DFT results

According to r²SCAN+rVV10, hexagonal Pd5Co (P-62m) has a cell volume per atom of 14.3 Å³ per atom. At the HSE03 level, tetragonal ZnAgPd2 (P4/mmm) shows a cell volume per atom of 15.3 Å³ per atom. Measurements on V2Ni3O8 (Cmce) find a volume of 10.65 Å³/atom (diffraction). At the PBEsol level, triclinic V2Ni3O8 (P-1) shows a cell volume per atom of 11.2 Å³ per atom. At the LDA level, Sc2GaAl (Fm-3m) shows a cell volume per atom of 17.8 Å³ per atom. According to r²SCAN, trigonal Ge3Si2C (P3m1) ((11-20) plane strained biaxially by +1.6%) has a cell volume per atom of 18.6 Å³ per atom. According to r²SCAN, GaAsS3Se (P1) has a cell volume per atom of 25.2 Å³ per atom. In the lab, unstrained AlAgS2 (P3m1) shows a volume of 18.14 Å³/atom (diffraction). At the HSE06 level, trigonal AlAgS2 (P3m1) ((11-20) plane strained biaxially by -1.6%) shows a cell volume per atom of 18.0 Å³ per atom. According to LAK, trigonal Ba3OS2 (P-3m1) (+0.8% uniaxial strain parallel to [1-100]) has a cell volume per atom of 29.6 Å³ per atom.